Crystal	Space group	lab value	Theory	Remark	Result
monoclinic CrKBr3	No. 9	-	r2SCAN+U+rVV10	-	max. atomic moment 3.57 μ_B; saturation magnetisation μ_0M_s 0.00 T; E(lowest non-FM order) − E(FM) -8 meV per magnetic atom
triclinic Fe2Li7O9	No. 1	-	r2SCAN+U	-	max. atomic moment 2.56 μ_B; saturation magnetisation μ_0M_s 0.00 T; E(lowest non-FM order) − E(FM) -14.7 meV per magnetic atom
monoclinic FeCaF6	No. 9	-	r2SCAN+U	the magnetic order is undecided	max. atomic moment 3.30 μ_B; saturation magnetisation μ_0M_s 0.42 T; E(lowest non-FM order) − E(FM) 0.0 meV per magnetic atom
Mn2Fe2O5	Cmcm	-	r2SCAN+U	-	max. atomic moment 4.15 μ_B; saturation magnetisation μ_0M_s 0.00 T; E(lowest non-FM order) − E(FM) -163 meV per magnetic atom
Sr2FeRuO6	P4/mbm	-	DFT (r2SCAN)	the magnetic order is undecided	max. atomic moment 3.47 μ_B; saturation magnetisation μ_0M_s 0.69 T; Fermi-level spin polarization magnitude 38 %; E(lowest non-FM order) − E(FM) 2 meV per magnetic atom
FeO(OH)	P21/c	FeO(OH) (Pnma): ordered moment = 3.64 μB (for Fe, 64.8 K, neutron powder diffraction); FeO(OH) (goethite, Pnma): saturation magnetisation = 0.0025 T (weak parasitic ferromagnetism, approximate)	r2SCAN+U	-	max. atomic moment 3.92 μ_B; saturation magnetisation μ_0M_s 0.00 T; E(lowest non-FM order) − E(FM) -193 meV per magnetic atom
rhombohedral Eu2SeS	No. 166	-	DFT (PBE)	-	max. atomic moment 6.75 μ_B; saturation magnetisation μ_0M_s 1.52 T; Fermi-level spin polarization magnitude 82 %; E(lowest non-FM order) − E(FM) 11 meV per magnetic atom
trigonal Cr2Ni3S6	No. 162	-	r2SCAN+rVV10	-	max. atomic moment 2.60 μ_B; saturation magnetisation μ_0M_s 0.00 T; E(lowest non-FM order) − E(FM) -62 meV per magnetic atom
triclinic Fe6Sr2O11	No. 1	-	r2SCAN+U	-	max. atomic moment 3.94 μ_B; saturation magnetisation μ_0M_s 0.00 T; E(lowest non-FM order) − E(FM) -280 meV per magnetic atom
monoclinic Ag2K2F9	No. 12	-	r2SCAN+rVV10	the magnetic order is undecided	max. atomic moment 0.75 μ_B; saturation magnetisation μ_0M_s 0.00 T; E(lowest non-FM order) − E(FM) 0.0 meV per magnetic atom
Ni10Rh3H5	C2/m	-	DFT (r2SCAN)	-	max. atomic moment 0.91 μ_B; saturation magnetisation μ_0M_s 0.62 T; Fermi-level spin polarization magnitude 78 %; E(lowest non-FM order) − E(FM) 72 meV per magnetic atom
tetragonal W2Cl6F	No. 131	-	r2SCAN+U	-	max. atomic moment 1.50 μ_B; saturation magnetisation μ_0M_s 0.00 T; E(lowest non-FM order) − E(FM) -16.5 meV per magnetic atom
monoclinic FeMgNa2F6	No. 12	-	DFT (r2SCAN)	the magnetic order is undecided	max. atomic moment 3.44 μ_B; saturation magnetisation μ_0M_s 0.41 T; E(lowest non-FM order) − E(FM) 0.0 meV per magnetic atom
hexagonal Os3Sc2Si	No. 194	-	DFT (r2SCAN)	-	max. atomic moment 0.47 μ_B; saturation magnetisation μ_0M_s 0.18 T; Fermi-level spin polarization magnitude 26 %; E(lowest non-FM order) − E(FM) 3 meV per magnetic atom
monoclinic Cu4La2Ca2O9	No. 12	-	r2SCAN+rVV10	-	max. atomic moment 0.47 μ_B; saturation magnetisation μ_0M_s 0.00 T; E(lowest non-FM order) − E(FM) -41 meV per magnetic atom
monoclinic MnCuNaS2	No. 10	-	DFT (r2SCAN)	-	max. atomic moment 3.84 μ_B; saturation magnetisation μ_0M_s 0.00 T; E(lowest non-FM order) − E(FM) -346 meV per magnetic atom
rhombohedral Bi6Mn5Lu	No. 166	-	DFT (r2SCAN)	-	max. atomic moment 4.23 μ_B; saturation magnetisation μ_0M_s 0.77 T; Fermi-level spin polarization magnitude 40 %; E(lowest non-FM order) − E(FM) 10 meV per magnetic atom
double perovskite IrLa2NaO6	-	-	r2SCAN+rVV10	-	max. atomic moment 0.82 μ_B; saturation magnetisation μ_0M_s 0.00 T; E(lowest non-FM order) − E(FM) -2 meV per magnetic atom
monoclinic MoSrO3	No. 11	-	r2SCAN+U	-	max. atomic moment 1.06 μ_B; saturation magnetisation μ_0M_s 0.00 T; E(lowest non-FM order) − E(FM) -113 meV per magnetic atom
GdLuS3	Pnma	-	DFT (r2SCAN)	the magnetic order is undecided	max. atomic moment 6.98 μ_B; saturation magnetisation μ_0M_s 0.00 T; E(lowest non-FM order) − E(FM) 0.0 meV per magnetic atom
NaLiMnO2	P-4m2	-	DFT (r2SCAN)	-	max. atomic moment 3.79 μ_B; saturation magnetisation μ_0M_s 0.00 T; E(lowest non-FM order) − E(FM) -153 meV per magnetic atom
BaFe4S5	Imma	-	r2SCAN+rVV10	-	max. atomic moment 3.03 μ_B; saturation magnetisation μ_0M_s 0.00 T; E(lowest non-FM order) − E(FM) -223 meV per magnetic atom
monoclinic CuLi2O2	No. 14	CuLi2O2 (Immm): ordered moment = 0.92 μB (for Cu, very low temperature), saturation moment per atom = 0.198 μB (single crystal, in a saturating field, 1.45 K, pulsed-field magnetization to 60 T)	r2SCAN+rVV10	-	max. atomic moment 0.62 μ_B; saturation magnetisation μ_0M_s 0.00 T; E(lowest non-FM order) − E(FM) -5 meV per magnetic atom
orthorhombic FeOF	No. 31	FeOF (tetragonal, P42/mnm): ordered moment = 4.8 μB (for Fe, neutron diffraction)	DFT (r2SCAN)	-	max. atomic moment 3.69 μ_B; saturation magnetisation μ_0M_s 0.00 T; E(lowest non-FM order) − E(FM) -342 meV per magnetic atom
orthorhombic NbCrO4	No. 63	-	r2SCAN+U	-	max. atomic moment 2.44 μ_B; saturation magnetisation μ_0M_s 0.00 T; E(lowest non-FM order) − E(FM) -3.2 meV per magnetic atom
cubic OsV2Sc	No. 225	-	DFT (r2SCAN)	-	max. atomic moment 1.44 μ_B; saturation magnetisation μ_0M_s 0.56 T; Fermi-level spin polarization magnitude 52 %
rhombohedral TcNa2I6	No. 148	-	r2SCAN+rVV10	-	max. atomic moment 2.34 μ_B; saturation magnetisation μ_0M_s 0.00 T; E(lowest non-FM order) − E(FM) -11 meV per magnetic atom
NaMnGa2As	P4/nmm	-	DFT (r2SCAN)	-	max. atomic moment 3.93 μ_B; saturation magnetisation μ_0M_s 0.00 T; Fermi-level spin polarization magnitude 0.0 %; E(lowest non-FM order) − E(FM) -325 meV per magnetic atom
monoclinic Mn3Li2Cl2F8	No. 8	-	DFT (r2SCAN)	-	max. atomic moment 4.04 μ_B; saturation magnetisation μ_0M_s 0.00 T; E(lowest non-FM order) − E(FM) -42 meV per magnetic atom
orthorhombic CoOF	No. 31	-	r2SCAN+U	-	max. atomic moment 2.82 μ_B; saturation magnetisation μ_0M_s 0.00 T; E(lowest non-FM order) − E(FM) -233 meV per magnetic atom
tetragonal AlCoMnV	No. 131	-	DFT (PBE)	-	max. atomic moment 0.60 μ_B; saturation magnetisation μ_0M_s 0.00 T; Fermi-level spin polarization magnitude 94 %
cubic AgF2	No. 205	AgF2 (Pbca): ordered moment = 0.7 μB (for Ag)	DFT (PBE)	-	max. atomic moment 0.55 μ_B; saturation magnetisation μ_0M_s 0.28 T; Fermi-level spin polarization magnitude 79 %; E(lowest non-FM order) − E(FM) 11 meV per magnetic atom